| Compound | Space group | Case | Functional | Remark | Result | experiment |
|---|---|---|---|---|---|---|
| BaTeO<sub>3</sub> | P2<sub>1</sub>/m, #11 | - | PBEsol | - | calculated energy gap 2.48 eV | optical gap 3.8 eV (from a Tauc plot for direct transitions, at an unstated temperature, by diffuse reflectance, on a powder) |
| wurtzite ZnSe | P6<sub>3</sub>mc, #186 | - | WC | doubtful: it includes the strain energy of another functional's geometry | total energy per atom referenced to the zinc-blende (B3) structure 4.38 meV/atom | - |
| K<sub>4</sub>H<sub>2</sub>ClBr | P2/m, #10 | +3% biaxial strain parallel to (001) | PBEsol+D3 | - | calculated energy gap 3.67 eV | - |
| Ca3AsF3 | P21/m | - | r2SCAN | - | m<sub>e</sub>* 0.51 mₑ | - |
| La<sub>2</sub>PtCuZn<sub>4</sub> | Amm2, #38 | - | PET-MAD-S 1.6 (machine-learned potential) | - | G<sub>Hill</sub> 22.68 GPa; Hill Young's modulus E<sub>H</sub> 61.88 GPa; ν<sub>VRH</sub> 0.364; aggregate compressional wave velocity V<sub>P</sub> 3.540 km s⁻¹; transverse acoustic velocity v<sub>T</sub> in polycrystalline form 1.637 km s⁻¹; Debye temperature (elastic) 203.7 K | - |
| Ta<sub>2</sub>Nb<sub>2</sub>Pt | Cm, #8 | - | r2SCAN | - | shortest center-to-vertex distance in the Pt coordination polyhedron 2.831 angstrom; maximum distance from Pt to its first-shell neighbors 3.400 angstrom | - |
| Bi<sub>2</sub>O<sub>2</sub>Se | I4/mmm, #139 | under uniaxial strain of -1% in the [100] direction | PBEsol | without LO-TO splitting | highest-frequency Γ mode without LO–TO splitting 435 cm⁻¹ | - |
| kotulskite (PdTe) | P63/mmc | -2.4% biaxial strain in the (10-10) plane | PET-MAD-S 1.6 (machine-learned potential) | without LO-TO splitting | highest-frequency Γ mode without LO–TO splitting 181 cm⁻¹ | - |